Mn2PtO6 (P42/mnm)
functional: r2SCAN
magnetization M: 0.0 μB per atom

FeCo2B (Pmc21)
functional: PBE
magnetization M: 1.1 μB per atom

Mn3Rh (Immm)
functional: r2SCAN
magnetization M: 0.0 μB per atom

RhAl2 (Pnma)
functional: r2SCAN
ΔE_f: -0.8 eV/atom

Ba2AgAuSb2 (P-6m2)
functional: PBE
magnetization M: 0.0 μB per atom

K2Te5 (Cmcm)
functional: HSE06
theoretical energy band gap: 0.5 eV

Li3SbSe4 (P-43m)
functional: HSE06
magnetization M: 0.0 μB per atom

TaAuAl (P4122)
functional: r2SCAN
crystallographic density D_x: 13.79 g cm⁻³
energy of cohesion: 5.28 eV/atom
Fermi-level density of states: 0.45 per eV per atom

LiCuO2 (P42/mmc)
functional: r2SCAN
crystallographic density D_x: 4.36 g cm⁻³
energy of cohesion: 4.00 eV/atom

scheelite-type KTcO4
functional: HSE06
theoretical energy band gap: 4.7 eV

YScO3 (R32)
functional: r2SCAN
ΔE_f: -3.8 eV/atom

Fe2O3 (P42/ncm)
functional: r2SCAN+U
atomic volume: 16 Å^3/atom
observed: Fe2O3 (R-3c): volume 10.06 Å³/atom (diffraction)